- AlCuAgMn in F-43m, cubic, (001) in-plane biaxial strain of +2%: LDA orbital moment of the most magnetic element 0.010 μ_B
- CuZn3Au12 in Im-3m, cubic, (001) in-plane biaxial strain of +1.2%: r²SCAN atomic volume 16.6 A^3/atom
- Fe2TiScC in P4/mmm, tetragonal: GGA-PBEsol elastic stiffness constant C44 24.21 GPa, isotropic Poisson ratio (VRH) 0.370, longitudinal wave speed cL in a polycrystal 6.747 km s⁻¹, S-wave velocity of the polycrystalline material 3.066 km s⁻¹, θD from the mean sound velocity 449.2 K
- Al4Ga2N3As3 in P3m1, trigonal: PET-OMAD-S (machine-learned potential) atomic volume 16.1 A^3/atom
- niobium dioxide in P2_1/c, monoclinic: GGA-PBEsol atomic volume 11.5 A^3/atom [experimental value: NbO2 (I41/a): volume = 11.72 Å³/atom (diffraction)]
- MnFe2 in Cmcm, orthorhombic: r²SCAN atomic volume 10.1 A^3/atom
- 15R-zinc sulfide in R3m, rhombohedral, under uniaxial strain of -0.75% in the [0001] direction: HSE computed lowest direct bandgap 3.381 eV, harmonic average of the effective mass of holes over crystal directions 0.439 m₀, ΔE vs. the undeformed cell 0.476 meV per atom, σ (uniaxial, tension positive) -1.070 GPa [experimental value: unstrained ZnS (phase not stated): hole mass = 0.59 m_e; unstrained ZnS (β, F-43m): band gap = 3.54 eV (300 K)]
- AuRb2Cs3SbP in R3m, rhombohedral: GGA-PBEsol computed band gap 1.01 eV